DFT results

| compound | space group | case | expt. | functional | remark | result |
|---|---|---|---|---|---|---|
| tetragonal NiZn₄Zr₅ | #123 | +0.8% biaxial strain in the (001) plane | - | r2SCAN meta-GGA | - | mean atomic volume 18.0 Å3/atom |
| Sr2NiWO6 | I4/m | +2% uniaxial strain along [001], other dimensions held | - | r2SCAN meta-GGA | doubtful | harmonic average of the effective mass of holes over crystal directions 0.771 mₑ |
| monoclinic sodium antimony disulfide | #15 | started as C2/c | - | SevenNet-0 (machine-learned potential) | - | enthalpy of formation -0.68 eV/atom |
| orthorhombic Mn₃TiV₆Zr₂ | #71 | -0.5% uniaxial strain along [001] | - | HSEsol | - | computed bandgap 0.00 eV |
| cubic InMn₄Zr | #216 | spins up-up-down-down | - | GGA-PBEsol | - | net spin moment 0.00 μB/atom |
| tetragonal FeNiZr₄ | #97 | - | - | r2SCAN meta-GGA | - | computed bandgap 0.00 eV |
| tetragonal GaMgPt | #107 | - | - | MS0 | - | DOS near EF (about ±0.2 eV) 0.260 states/eV per atom; avg. Fermi velocity vF 8.611 10⁵ m/s |
| SiO2 | P21/c | -1% biaxial strain in the (001) plane | unstrained SiO2 (α-quartz, P3121): band gap 8.9 eV | PBEsol0 | - | computed bandgap 8.26 eV |
| Ru (ruthenium metal) | - | +0.75% uniaxial strain along [11-20] | unstrained Ru (P63/mmc): band gap 0 eV (a metal, no gap) | HSE06 hybrid DFT | - | computed bandgap 0.00 eV |
| tetragonal CSe₂ (carbon diselenide) | #136 | at 3 GPa | - | PBEsol+D3(BJ)+SOC | - | computed bandgap 1.28 eV |
| 1T-VSe2 | P-3m1 | at 0.5 GPa | - | rVV10 | - | net spin moment 0.25 μB/atom |
| rhombohedral SiI₃ (hexaiododisilane) | #148 | - | - | revPBE0 | - | computed bandgap 4.76 eV |
| BePb2SnTe4 | P2/m | - | - | GGA-PBEsol | - | DOS near EF (about ±0.2 eV) 0.096 states/eV per atom |
| monoclinic Fe₂Ni₅Pd₄Pt | #6 | - | - | MACE-MPA-0 (machine-learned potential) | without LO-TO splitting | maximum zone-center phonon frequency (no LO-TO splitting) 229 cm⁻¹ |
| monoclinic C₇H₈S | #4 | +1.2% biaxial strain in the (010) plane | - | rVV10 | doubtful | harmonic average of the effective mass of holes over crystal directions 6.564 mₑ |
| orthorhombic AlCaCuS₃ | #63 | - | - | MACE-MPA-0 (machine-learned potential) | - | Hill shear modulus 25.59 GPa; polycrystalline Young's modulus (Hill) 67.59 GPa; Voigt-Reuss-Hill Poisson ratio ν_VRH 0.321; polycrystalline longitudinal sound velocity 5.266 km s⁻¹; transverse wave speed cT in a polycrystalline solid 2.704 km s⁻¹; θD from the mean sound velocity 344.5 K |
| Ir2Pt7 | P-31m | - | - | MACE-MPA-0 (machine-learned potential) | - | K0 272 GPa |
| CuAu-ordered AsGa₂P | #115 | +2% biaxial strain in the (001) plane | - | GGA-PBEsol | - | E_strain 6.224 meV/atom; average in-plane normal stress (+ tensile, − compressive) 2.377 GPa |
| Cd5OTe4 | I-4m2 | at 0.5 GPa | - | r2SCAN meta-GGA | - | harmonic average of the effective mass of holes over crystal directions 0.739 mₑ |
| tetragonal CdPbS₄Tl₂ | #125 | - | - | r2SCAN meta-GGA | - | crystal density 6.718 g/cc; mean NN distance 2.750 Å; cell length a 7.865 Å; c-axis length 6.846 Å |
| monoclinic IPtSr₂ | #11 | - | - | PET-OMat-S (machine-learned potential) | - | mean atomic volume 33.5 Å3/atom |
| orthorhombic LuN₄O₂Ta₂Y | #42 | on the lattice of LaLuTa2N4O2 | - | mBEEF | - | harmonic average of the effective mass of holes over crystal directions 0.369 mₑ; median ħω of optical transitions 4.884 eV |
| Ni7Ge | P-6m2 | - | - | GGA-PBEsol | - | min. optical phonon freq. at Γ (imag. as negative) 116.3 cm⁻¹ |
| monoclinic Co₄PdPt₃ | #8 | +0.75% shear strain between [100] and [010] | - | SOGGA | - | net spin moment 1.13 μB/atom |